| formula | space group | system | functional | result | experiment |
|---|---|---|---|---|---|
| cotunnite-type SrCl2 | Pnma, No. 62 | - | DFT-PBEsol | density 3.524 g/cm3; ⟨dNN⟩ 2.937 Å; a 7.460 Å; cell parameter along the b axis 4.487 Å; lattice constant c 8.927 Å; mean Sr-site bond distance (CN = 7) 2.970 Å | SrCl2 (cubic, Fm-3m): density 3.052 g/cm³ (298 K) |
| Pb3GeO4 | Cm, No. 8 | - | rev-vdW-DF2 | density 8.748 g/cm3; ⟨dNN⟩ 2.125 Å; a 5.063 Å; cell parameter along the b axis 4.921 Å; lattice constant c 11.56 Å; β (conventional cell) 91.23 degrees | - |
| HfN | P63/mmc | at 5 GPa | PET-OMAD-S (machine-learned potential) | lowest optical-branch frequency at the BZ center (negative for an imaginary mode) 129.4 cm⁻¹ | - |
| ordered Cd0.5Zn0.5O | P3m1, No. 156 | +3% biaxial strain in the (0001) plane | SCAN | computed Eg (direct) 0.373 eV | - |
| Sr6V3MnO14 | Amm2, No. 38 | - | PBE+U | heat of formation -2.90 eV per atom | - |
| La3Au3As4 | I-43d, No. 220 | - | MACE-MPA-0 (machine-learned potential) | Hill-averaged shear modulus GH 24.42 GPa; Young's modulus (Voigt–Reuss–Hill average) 65.81 GPa; elastic modulus C11 107.5 GPa; elastic modulus C12 54.11 GPa; elastic modulus C44 23.02 GPa; νH 0.347 | - |
| SnPtS3Se | - | nanosheet | DFT (r2SCAN) | computed Eg (direct) 1.836 eV | - |
| PtAg | P-6m2, No. 187 | - | DFT (r2SCAN) | computed energy gap 0.00 eV | - |
| WS2 | - | nanosheet, +1.2% biaxial strain in its plane | DFT-PBE | ΔE vs. the undeformed cell 4.556 meV atom⁻¹; mean in-plane 2D stress (positive = tensile) 2.023 N/m | - |
| ordered In0.5Ga0.5Sb | P3m1, No. 156 | - | r2SCAN+D3(BJ) | K0 49 GPa | - |
| Ru2B3C | Pmn21 | - | DFT-PBE | atomic volume 8.9 Å³ per atom | - |
| Sr2SnRuO6 | I4/m | - | MACE-MPA-0 (machine-learned potential) | atomic volume 13.2 Å³ per atom | - |
| Zr2WSiO8 | R3m | +0.75% uniaxial strain along [0001] | DFT (r2SCAN) | strain averaged over the two transverse directions -0.342 % | - |
| NiCu2Zn | P4/mmm, No. 123 | at 1.5 GPa | DFT-PBEsol | volumetric strain -0.870 % | - |
| CaTi2Pb2 | P4/nmm | - | DFT-PBE | electronic density of states near the Fermi level (within about 0.2 eV) 1.642 states/eV per atom | - |
| MnP-type PdSi | Pnma, No. 62 | +1.5% biaxial strain in the (001) plane | DFT-PBE | atomic volume 15.3 Å³ per atom | unstrained PdSi (Pnma): volume 14.65 Å³/atom (diffraction) |